DFT (PBEsol) run on Cu₃Si (tricopper silicide) in Pmmn, No. 59 finished: formation energy = -0.11 eV/atom; vs lab value: Cu3Si (phase not stated): formation enthalpy = -13.6 kJ/mol, or -0.0352 eV/atom
BEEF-vdW run on TiNbCoNiCu2 in P3m1, 1 + 1 superlattice finished: formation energy = -0.05 eV/atom
r2SCAN meta-GGA run on LaRhBC in P4/nmm, No. 129 finished: formation energy = -0.54 eV/atom
vdW-DF run on TaIr₅ in Cmmm, No. 65 (remark: doubtful: it includes the strain energy of another functional's geometry) finished: formation energy = -0.40 eV/atom
MS-PBEl run on MgAgHf₂Zr₂Pd₂ in P4mm, No. 99, superlattice period 3 + 3 (remark: doubtful: it includes the strain energy of another functional's geometry) finished: formation energy = -0.43 eV/atom
TM run on ordered Mg₀.₅Zn₁.₅CoSn₀.₅Si₀.₅ in P3m1, No. 156, superlattice period 1 + 1 (remark: doubtful: it includes the strain energy of another functional's geometry) finished: formation energy = -0.11 eV/atom
AM05 run on V6GaIr in F4132, 2 + 2 superlattice (remark: doubtful: it includes the strain energy of another functional's geometry) finished: formation energy = -0.37 eV/atom
DFT (PBEsol) run on TiNi₂SiGe in P4/mmm, No. 123, superlattice period 2 + 2 finished: formation energy = -0.56 eV/atom
DFT (PBEsol) run on TaVSi₄ in P4/nmm, No. 129, superlattice period 2 + 2 finished: formation energy = -0.50 eV/atom
RPA@r2SCAN run on AgF₂ (silver difluoride) in Immm, No. 71 finished: formation energy = -1.01 eV/atom; vs lab value: AgF2 (Pbca): formation enthalpy = -354 kJ/mol (298.15 K)
DFT (PBEsol) run on B2 IrAl in Pm-3m, No. 221 finished: formation energy = -0.94 eV/atom; vs lab value: formation enthalpy = -185 kJ/mol (give or take 0.018, by direct synthesis calorimetry)
SevenNet-0 (machine-learned potential) run on RbO in Cmce, No. 64 finished: formation energy = -1.02 eV/atom; vs lab value: Rb2O2 (Immm): formation enthalpy = -472 kJ/mol (298 K)
DFT-LDA run on ZrVTe₄ in P-3m1, No. 164, superlattice period 2 + 2 (remark: doubtful: it includes the strain energy of another functional's geometry) finished: formation energy = -0.55 eV/atom
DFT (PBEsol) run on Ni₂Al₃ in I4/mmm, No. 139 finished: formation energy = -0.52 eV/atom; vs lab value: Ni2Al3 (hexagonal, P-3m1): formation enthalpy = -282.4 kJ/mol (298 K)
DFT (PBEsol) run on MnFeCo₂Si₂ in P2₁/c, No. 14, superlattice period 2 + 2 finished: formation energy = -0.47 eV/atom
PET-OMat-S+D3(BJ) (machine-learned potential) run on RbAlP in C2/m finished: formation energy = -0.47 eV/atom